First-principles data

Sc15SnGe32 in Cm by DFT-r2SCAN → bulk modulus 80 GPa
Pd4Si in Cmmm by DFT-r2SCAN → bulk modulus 175 GPa; vs expt.: Pd4Si (amorphous): bulk modulus = 180 GPa
Sc8WIn23 in P4/mmm by DFT-r2SCAN → bulk modulus 70 GPa
UZrC2 in R-3m by DFT-PBEsol → bulk modulus 215 GPa
NbCu3 in Pmmn by DFT-r2SCAN → bulk modulus 180 GPa
SrNiAl4 in Pmma by DFT-r2SCAN → bulk modulus 59 GPa
WC-type MoN in P-6m2 by DFT-r2SCAN → bulk modulus 371 GPa; vs expt.: MoN (P63mc): bulk modulus = 345 GPa (powder, synchrotron X-ray diffraction in a diamond anvil cell)
AlSiS in R-3m by r²SCAN+D4 → bulk modulus 41 GPa